Calculated properties

r²SCAN predicts that wurtzite CdS [P63mc] has an average volume per atom of 25.5 Å3/atom. In the lab, it shows a volume of 25.12 Å³/atom (diffraction). PBEsol predicts that Y2InGaSe6 [P-6m2] has an average volume per atom of 26.9 Å3/atom. Tersoff (force field) gives ordered Ge$_{0.1}$Si$_{0.9}$ [I-4] (biaxial ε$_{∥}$ = -1.6%, (001) plane) an average volume per atom of 20.0 Å3/atom. AM05 gives PbMgSSe [R3m] an average volume per atom of 23.5 Å3/atom. r²SCAN predicts that ZnHgSeTe [P3m1] has an average volume per atom of 28.9 Å3/atom. PBEsol gives TiCd$_{2}$SiO$_{6}$ [Fm-3m] an average volume per atom of 10.1 Å3/atom. SevenNet-l3i5 (machine-learned potential) gives full-Heusler AlFe$_{2}$V (biaxial ε$_{∥}$ = -2%, (110) plane) an average volume per atom of 11.4 Å3/atom. r²SCAN gives TaTi$_{3}$Si$_{8}$ [Cm] an average volume per atom of 14.3 Å3/atom. PBE gives NbTaNa$_{2}$O$_{6}$ [R3] (+1.5% uniaxial deformation along [0001]) an average volume per atom of 12.4 Å3/atom. PBE predicts that Al$_{2}$LuYO$_{6}$ [P-3m1] has an average volume per atom of 11.8 Å3/atom. SevenNet-0 (machine-learned potential) gives cristobalite-type BPO4 [I-4] an average volume per atom of 11.0 Å3/atom. In the lab, it shows a volume of 10.38 Å³/atom (diffraction). PBEsol gives Co$_{2}$RhRu [R-3m] an average volume per atom of 12.0 Å3/atom. vdW-DF-cx predicts that bcc In has an average volume per atom of 26.2 Å3/atom. Experiment gives In (I4/mmm) a volume of 25.49 Å³/atom (diffraction). r²SCAN predicts that Ta$_{2}$LiRbO$_{6}$ [R32] has an average volume per atom of 12.5 Å3/atom. PET-MAD-S 1.6+D3(BJ) (machine-learned potential) gives S [P3221] an average volume per atom of 24.0 Å3/atom. As measured, S (Fddd) has a volume of 25.32 Å³/atom (diffraction). r²SCAN predicts that Zr4HfO10 [Immm] has an average volume per atom of 10.9 Å3/atom.